Benchmark for Fe2O(BO3) warwickite (P21/c)

Volume: measured: 9.83 Å³/atom (diffraction) | calculated: r2SCAN+U+rVV10 9.87 Å³/atom; r2SCAN+U 9.96 Å³/atom